Calculated properties

TASK predicts that MnTcF6 (space group Fm-3m, cubic) (spins alternating (111) planes) (remark: doubtful: a missing or small moment may come from starting with too little spin, or none) has a density of electronic states g(E) within roughly 0.4 eV on either side of the Fermi level of 1.041 states/eV per atom.
DFT-HSE06 predicts that UAu2Si2 (space group I4/mmm, tetragonal) has a density of electronic states g(E) within roughly 0.4 eV on either side of the Fermi level of 0.235 states/eV per atom and a maximum local spin moment of 2.716 μB. In experiments on it, the ordered moment is 0.9 μB (for U, give or take 0.1, in an up-up-down pattern of equal moments, at 2 K, by neutron diffraction and magnetisation, on a single crystal).
rev-vdW-DF2 gives TaWSSe3 (space group P-3m1, trigonal) (at 2 GPa) a density of electronic states g(E) within roughly 0.4 eV on either side of the Fermi level of 0.336 states/eV per atom.
DFT-r2SCAN predicts that Sn2Ge11Si (space group R3m, rhombohedral) (remark: doubtful) has a density of electronic states g(E) within roughly 0.4 eV on either side of the Fermi level of 0.119 states/eV per atom.
r²SCAN+rVV10 predicts that W2TiMoTe8 (space group Pmm2) has a density of electronic states g(E) within roughly 0.4 eV on either side of the Fermi level of 0.406 states/eV per atom.
LAK predicts that BeTl2GeTe4 (space group I-42m) (I-42m order with 33% unlike pairs) has a density of electronic states g(E) within roughly 0.4 eV on either side of the Fermi level of 0.247 states/eV per atom.
r²SCAN+D3(BJ) gives TaRe3S4Te4 (space group Pm, monoclinic) a density of electronic states g(E) within roughly 0.4 eV on either side of the Fermi level of 0.200 states/eV per atom.
DFT-HSE06 gives Pd7AgCuSn3 (space group Imm2, orthorhombic) a density of electronic states g(E) within roughly 0.4 eV on either side of the Fermi level of 0.293 states/eV per atom.
DFT (LDA) predicts that TiIr2 (space group I41/amd, tetragonal) has a density of electronic states g(E) within roughly 0.4 eV on either side of the Fermi level of 0.653 states/eV per atom.
DFT-PBEsol predicts that Y3Li4Ge4 (space group Immm, orthorhombic) (on the lattice of Y3Cu4Ge4) has a density of electronic states g(E) within roughly 0.4 eV on either side of the Fermi level of 0.235 states/eV per atom, a GH of 62.04 GPa, a VRH Young's modulus of 149.8 GPa, a polycrystalline Poisson's ratio ν (Hill average) of 0.207, a longitudinal wave velocity of the polycrystalline aggregate of 5.690 km s⁻¹ and a transverse sound velocity vt of the polycrystalline aggregate of 3.459 km s⁻¹.
r²SCAN+rVV10 predicts that MoSn3Se8 (space group P-3m1, trigonal) has a density of electronic states g(E) within roughly 0.4 eV on either side of the Fermi level of 0.272 states/eV per atom.
DFT-r2SCAN gives MgY2Ni9 (space group R3m, rhombohedral) (+1.5% biaxial strain in the (10-10) plane, other dimensions held) a density of electronic states g(E) within roughly 0.4 eV on either side of the Fermi level of 0.847 states/eV per atom, a spin polarisation of the electronic states near the Fermi level of -42.56 % and a maximum local spin moment of 0.427 μB.
DFT-PBEsol predicts that Ca3RuFe2O9 (space group P4/mmm) has a density of electronic states g(E) within roughly 0.4 eV on either side of the Fermi level of 0.401 states/eV per atom, a spin polarisation of the electronic states near the Fermi level of -18.18 % and a maximum local spin moment of 2.775 μB.
r²SCAN+D3(BJ) predicts that Hf3Te2Se (space group C2/m, monoclinic) (on the lattice of Ti3Te2Se) has a density of electronic states g(E) within roughly 0.4 eV on either side of the Fermi level of 0.504 states/eV per atom.
HSE12 gives MoW3Co8 (space group P-4m2) a density of electronic states g(E) within roughly 0.4 eV on either side of the Fermi level of 0.289 states/eV per atom, a spin polarisation of the electronic states near the Fermi level of -7.38 % and a maximum local spin moment of 2.235 μB.
DFT-HSE06 gives Sc5Ge3 (space group P63/mcm, hexagonal) (+2.4% uniaxial strain along [1-100], other dimensions held) a density of electronic states g(E) within roughly 0.4 eV on either side of the Fermi level of 0.432 states/eV per atom, a total energy per atom referenced to zero strain of 7.458 meV per atom and a uniaxial normal stress (compression negative) of 4.804 GPa.
DFT (LDA) predicts that Sr8AuN4 (space group R-3m) (+1.2% shear strain between [11-20] and [0001]) has a density of electronic states g(E) within roughly 0.4 eV on either side of the Fermi level of 0.246 states/eV per atom, a total energy per atom referenced to zero strain of 0.123 meV per atom and a τ_shear of 0.127 GPa.
LAK gives Ge4Si5C3 (space group P3m1) (+1.6% biaxial strain in the (0001) plane, other dimensions held) a density of electronic states g(E) within roughly 0.4 eV on either side of the Fermi level of 0.066 states/eV per atom.
mTASK predicts that SrMg2Ir4Si4 (space group I-42m, tetragonal) (-2% uniaxial strain along [100]) has a density of electronic states g(E) within roughly 0.4 eV on either side of the Fermi level of 0.341 states/eV per atom.
DFT (LDA) predicts that CoRhAg14 (space group Cmmm) has a density of electronic states g(E) within roughly 0.4 eV on either side of the Fermi level of 0.595 states/eV per atom, a spin polarisation of the electronic states near the Fermi level of -40.41 % and a maximum local spin moment of 1.625 μB.
AM05 gives LaTeO (space group Cmce, orthorhombic) a density of electronic states g(E) within roughly 0.4 eV on either side of the Fermi level of 0.207 states/eV per atom.
TM predicts that ZrCuSn (space group Pnma, orthorhombic) has a density of electronic states g(E) within roughly 0.4 eV on either side of the Fermi level of 0.455 states/eV per atom.
DFT-r2SCAN predicts that Mo6MnFeAl4C4 (space group Cm, monoclinic) (+2.4% uniaxial strain along [010]) has a density of electronic states g(E) within roughly 0.4 eV on either side of the Fermi level of 0.455 states/eV per atom, a spin polarisation of the electronic states near the Fermi level of -17.89 %, a maximum local spin moment of 2.277 μB, a total energy per atom referenced to zero strain of 6.039 meV per atom and a uniaxial normal stress (compression negative) of 6.149 GPa.
WC predicts that CrFe2Ni9 (space group P4/mmm, tetragonal) has a density of electronic states g(E) within roughly 0.4 eV on either side of the Fermi level of 1.032 states/eV per atom, a spin polarisation of the electronic states near the Fermi level of -10.99 % and a maximum local spin moment of 2.908 μB.